DFT results

Ge2BiGaS5 (P3m1, no. 156) by LDA => computed minimum direct energy gap 0.424 eV
InHF2 (P4/mmm, no. 123) by LDA => computed minimum direct energy gap 1.874 eV
NbMoPt6 (P-6m2, no. 187), +2% uniaxial deformation along [0001], cell otherwise fixed by rev-vdW-DF2 => computed band gap E_g 0.00 eV
Cu2CdSnO4 (C2/m, no. 12), +1.5% equibiaxial strain in (001) by GGA-PBEsol => volume 14.1 Å³ per atom
CsKH6GeO6 (R3, no. 146) by r²SCAN => density 3.457 g/cm^3, mean nearest-neighbour distance 1.275 angstrom, a-axis lattice constant 6.839 angstrom, mean distance between the germanium site and the 6 closest atoms 1.917 angstrom
ordered PbS0.5Se0.5, two-dimensional structure, uniaxially strained in-plane by +2%, normal to a shortest lattice vector by GGA-PBE (remark: doubtful) => VBM depth below vacuum 4.43 eV
RuCoPtSi6 (Imm2, no. 44) by GGA-PBE => density 6.571 g/cm^3, a-axis lattice constant 3.877 angstrom
Sr2ZrNbO6 (I4/m, no. 87) by MACE-MPA-0 (machine-learned potential) => lowest Γ-point phonon frequency excluding acoustic modes (imaginary reported as negative) -72.80 cm-1
wurtzite InSb, +3.6% biaxial strain in (11-20), no Poisson relaxation by GGA-PBE => mean nearest-neighbour distance 2.914 angstrom, d_min(Sb–first shell) 2.914 angstrom, maximum first-shell bond length around antimony 2.958 angstrom
Cs2MnS2 (Ibam) by GGA-PBEsol => largest local magnetic moment (spin contribution) 4.155 μ_B
Ca3ReH7 (P63/mmc, no. 194) by HSE06@PBE => computed band gap E_g 2.42 eV
MgZnSi4O10 (Amm2) by r²SCAN => G_H 91.30 GPa, modulus of elasticity (Hill average) 237.1 GPa, Poisson's ratio (Hill) 0.299, longitudinal sound velocity v_l (polycrystalline) 8.978 km/s, v_t (polycrystal) 4.810 km/s
NaPbVO4 (Pnma) by PBE+U => net magnetization 0.00 μ_B/atom
beta-AgBiSe2, +2.4% equibiaxial strain in (11-20) by GGA-PBE => volume 25.9 Å³ per atom [measured: unstrained AgBiSe2 (R-3m): volume 24.77 Å³/atom (diffraction)]
Mn3AuZn2 (Cmmm), +1.6% uniaxial strain along [001] by r2SCAN+rVV10 => density of states within about 0.2 eV of the Fermi energy 0.434 states/eV per atom, spin polarisation near the Fermi level -24.25 %, largest local magnetic moment (spin contribution) 3.824 μ_B
Fe3Hf2Si2P2 (Cmce, no. 64) by GGA-PBE => a-axis lattice constant 5.314 angstrom, unit-cell edge length b 13.48 angstrom, cell length c 6.599 angstrom
SrReH9 (P63/mmc, no. 194) by PET-OMat-S+D3(BJ) (machine-learned potential) (remark: without LO-TO splitting) => highest Γ-point phonon frequency 2145 cm-1
BaSrHfTiO6 (F-43m, no. 216) by GGA-PBE => a-axis lattice constant 8.155 angstrom, density 6.703 g/cm^3, mean nearest-neighbour distance 2.179 angstrom, d_min(O–first shell) 1.991 angstrom, maximum first-shell bond length around oxygen 2.086 angstrom
β-Ag2Te (P21/c, no. 14), -1.5% equibiaxial strain in (001) by r²SCAN => volume 22.7 Å³ per atom [measured: unstrained Ag2Te (P21/c): volume 22.56 Å³/atom (297 K, diffraction)]
Sc4YN5 (R-3m, no. 166) by MACE-MPA-0 (machine-learned potential) (remark: without LO-TO splitting) => highest Γ-point phonon frequency 628 cm-1
LiPVO4 (Cmcm) by PBE+U => net magnetization 0.00 μ_B/atom
MgCu2Te3 (P3m1, no. 156) by GGA-PBEsol => volume 27.0 Å³ per atom
α-CaF2, -1% equibiaxial strain in (111) by LDA => direction-averaged hole mass m_h (harmonic mean) 1.779 m_e, E(ε) − E(0) 1.231 meV/atom, average in-plane stress (tensile positive) -1.588 GPa
InB4Sb5 (Cm, no. 8) by LDA => volume 20.3 Å³ per atom
NaPt3C (P6/mmm, no. 191) by r²SCAN => volume 14.7 Å³ per atom
Au (Fm-3m, no. 225) by LDA => incompressibility 198 GPa [measured: bulk modulus 171 GPa]
ordered Nb0.5Ta0.5N (P-6m2, no. 187) by MS2 => volume 10.7 Å³ per atom
ordered W0.5Mo0.5O2 (P-6m2, no. 187), +0.5% axial strain in the [1-100] direction by PBE+D3(BJ) => strain averaged over the two transverse directions -0.110 %
LiNbO3-type ZnGeO3 (R3c), -1% biaxial strain in the (10-10) plane by rigid-ion Morse (force field) => volume 9.3 Å³ per atom
Ta2NbMo2C5 (I4/mmm, no. 139), -2% equibiaxial strain in (001) by GGA-PBE => volume 10.6 Å³ per atom
wurtzite MgO (P63mc, no. 186), +3% equibiaxial strain in (11-20) by MACE-MPA-0 (machine-learned potential) => E(ε) − E(0) 12.30 meV/atom, average in-plane stress (tensile positive) 5.426 GPa
Sn2BiTaO6 (Fm-3m, no. 225) by GGA-PBE => computed minimum direct energy gap 0.650 eV